Simulation summary

| compound | space group | system | measured | functional | remark | vacuum work function [eV] |
|---|---|---|---|---|---|---|
| orthorhombic CuIrNi2 | Pmmm | (110) facet, 4.2 Å thick film | - | DFT-LDA | doubtful | 5.46 |
| tetragonal MoTaW | I4mm | (110) facet, 11.2 Å thick film | - | GGA-PBEsol | - | 4.71 |
| Al2CoCu | - | (110) thin film, ca. 10 Å thick, outermost aluminum exchanged for nickel | - | r²SCAN | doubtful | 4.84 |
| Cu3Au-type MnNi3 | - | (111) facet, 6.2 Å thick film | - | GGA-PBE | - | 4.76 |
| GaSiTi2 | - | (010) thin film, thickness ≈ 10 Å, indices referred to the ordered cell | - | GGA-PBE | doubtful: a missing or small moment may come from starting with too little spin, or none | 4.23 |
| monoclinic Cu4Ni | C2/m | (100) facet, 7.1 Å thick film | - | r²SCAN | - | 4.62 |
| hexagonal trisodium bismuthide | P63/mmc | (0001) facet, 8.4 Å thick film | - | HSE | - | 4.08 |
| orthorhombic NbO4Ti | Cmmm | (010) facet, 10.1 Å thick film | - | RPBE | - | 3.92 |
| iridium (Ir) | - | (111) thin film, thickness ≈ 11 Å | - | r²SCAN | - | 5.55 |
| MnP-type cobalt monophosphide | - | (100) facet, 7.5 Å thick film | - | GGA-PBEsol | - | 5.18 |
| B2 AgY | - | (110) facet, 7.6 Å thick film | - | GGA-PBEsol | - | 3.31 |
| tetragonal AgCuIn4 | I422 | (100) facet, 6.8 Å thick film | - | GGA-PBEsol | - | 4.20 |
| monoclinic Fe6Mn | C2/m | (001) facet, 11.3 Å thick film | - | GGA-PBE | doubtful | 4.18 |
| L11 CuNi | - | (11-20) facet, 7.5 Å thick film | - | GGA-PBEsol | - | 4.20 |
| tetragonal AuPb4Rh | I422 | (100) facet, 10.7 Å thick film | - | GGA-PBE | - | 3.80 |
| tetragonal LaMnRuSi2 | I-4m2 | (100) facet, 6.1 Å thick film | - | GGA-PBEsol | - | 3.88 |
| rock salt columbium carbide | Fm-3m | (110) facet, 12.6 Å thick film | NbC (Fm-3m): work function 4.1 eV | GGA-PBEsol | - | 3.92 |
| orthorhombic CoGeNiSi | Pmn21 | (010) facet, 10.5 Å thick film | - | optB86b-vdW | - | 4.81 |
| cobalt metal (Co) | - | (111) thin film, thickness ≈ 8 Å | - | GGA-PBEsol | - | 5.14 |
| LiBeIrCu | F-43m | (110) surface, 9.8 Å film | - | r²SCAN | - | 3.69 |
| monoclinic S2Se2VZr | Pm | two-dimensional structure, 2-layer stack | - | vdW-DF-C09 | - | 5.64 |
| TiMo5 | P4/mmm | (101) surface, 6.0 Å film | - | DFT-LDA | - | 4.21 |
| monoclinic MoNiRu | C2/m | (001) facet, 18.0 Å thick film | - | GGA-PBEsol | - | 4.90 |
| rock salt zirconium(III) nitride | Fm-3m | (001) facet, 13.7 Å thick film | ZrN (Fm-3m): work function 3.9 eV | GGA-PBE | - | 2.31 |